Simulation summary

Formula, Space group, System, Theory, Remark, Theoretical band gap [eV], expt.
silica (SiO2), -, "slab cut parallel to the (0001) plane, thickness ~9 Å, S replacing the outermost O atoms", DFT (PBE), -, 2.88, -
layered LiCoO2, R-3m, "(11-20) surface, 7.0 Å film", DFT (PBE), -, 0.00, -
rhombohedral ordered Ba0.5Ca0.5F2, R-3m, -, HSE06 hybrid DFT, -, 8.56, -
cubic magnesium oxide (MgO), Fm-3m, "(001) face, film thickness 8.5 Å", HSE06@PBE, -, 5.05, "bulk MgO (rock-salt, Fm-3m): band gap = 8.0 eV (approximate value)"
orthorhombic TiHfMgSrO6, Pmmm, -, LAK, -, 2.90, -
rock-salt SrSe, Fm-3m, -, PBE0@PBE, -, 3.86, "band gap = 3.81 eV (NaCl type, single crystal, 2 K, indirect, X conduction band to Gamma valence band)"
hexagonal diamond tin(10-11), P63/mmc, "slab thickness 8.8 Å, H-passivated", DFT-LDA, -, 0.58, "bulk Sn (α, Fd-3m): band gap = 0.0 eV (300 K)"
monoclinic ordered TiS1.5Se0.5, Cm, "two-dimensional (2D) nanosheet, 3-layer stack", DFT-LDA, doubtful: the gap is so narrow that the bands may be crossed or inverted, 0.06, -
beta-Ge3N4, P63/m, "(0001) surface, 7.7 Å film", TPSS, -, 0.97, -
ordered PbSe0.5S0.5, -, two-dimensional (2D) nanosheet, HSE06@PBE, -, 1.82, -
orthorhombic Hf2CuLiSe5, Cmcm, "two-dimensional (2D) nanosheet, 2-layer stack", DFT-LDA, -, 0.26, -
Li4AuCuSb2, R3m, "(11-20) surface, 6.8 Å film", DFT-LDA, doubtful: the gap is so narrow that the bands may be crossed or inverted, 0.11, -
zinc-blende ZnSe(110), F-43m, film thickness 10.1 Å, HSE06@PBE, -, 2.63, bulk ZnSe (F-43m): band gap = 2.7 eV (bulk)
monoclinic magnesium metagermanate (MgGeO3), C2/m, -, DFT (PBEsol), -, 2.64, "MgGeO3 (Pbca): optical gap = 5.68 eV (polycrystal, 295 K, diffuse reflectance)"
tetragonal ordered AlAs0.5P0.5, P-4m2, -, r2SCAN+D3(BJ), -, 1.58, -
I-Cu2WS4, I-42m, "sheet, 1 layer", HSE03, -, 2.31, "bulk Cu2WS4 (I-42m): band gap = 2.1 eV (powder, diffuse reflectance)"